Simulation summary

When PtS₄Zr (C2/m) is calculated with HSE06@PBE, the calculated smallest direct gap is 1.530 eV.
When a 2D sheet of SSe₃SiSn is calculated with r2SCAN meta-GGA, the calculated smallest direct gap is 0.993 eV.
When Ge₃PbSe₄ (Pm) (ε_biax = +3% in the (001) plane, all other strains zero) is calculated with GW (G0W0 from PBE), the calculated smallest direct gap is 1.343 eV.
When Ge₃O₈W (C2) is calculated with HSEsol, the calculated smallest direct gap is 2.443 eV.
When cristobalite-type boron phosphate is calculated with HSE06@PBE, the calculated smallest direct gap is 9.626 eV.
We ran r2SCAN meta-GGA on zirconium silicate (I4₁/amd) (uniaxial strain ∥ [110]: -3%) and found that its calculated smallest direct gap is 5.484 eV.
Measurements on GaN (zincblende, F-43m) at ambient pressure find a band gap of 3.3 eV (extrapolated to 0 K). We ran GW (G0W0 from PBE) on cubic gallium nitride (P = 8 GPa) and found that its calculated smallest direct gap is 3.062 eV.
We ran HSE06@PBE on H₂LiN (P4₂/ncm) and found that its calculated smallest direct gap is 4.881 eV.
When Cu2InAlO4 (P-3m1) (-1% uniaxial strain along [0001]) is calculated with HSE06 hybrid DFT, the calculated smallest direct gap is 3.255 eV.
We ran r²SCAN+D3(BJ) on GaInSSe (Cm) and found that its calculated smallest direct gap is 1.794 eV.
When Al₂Ga₅InSe₈ (P3m1) (+1.5% isotropic strain within the (0001) plane) is calculated with DFT-LDA, the calculated smallest direct gap is 0.445 eV.
When Ba2SrTi3O9 (Cmmm) (at 5 GPa) is calculated with r2SCAN meta-GGA, the calculated smallest direct gap is 2.398 eV.
Experiment gives YNbO4 (monoclinic fergusonite, C2/c) a band gap of 4.56 eV (powder, 300 K, diffuse reflectance). When yttrium niobate (P4̄m2) is calculated with rSCAN, the calculated smallest direct gap is 2.489 eV.
When stannous fluoride (Fm3̄m) is calculated with GW (G0W0 from PBE), the calculated smallest direct gap is 5.016 eV.
When a sheet of WSSe (-0.75% biaxial strain in its plane) is calculated with WC, the calculated smallest direct gap is 1.949 eV.
When Li₂NbO₆Ta (R3) (uniaxial ε_[0001] = +2%, ε_⊥ = 0) is calculated with HSE06@PBE, the calculated smallest direct gap is 5.437 eV.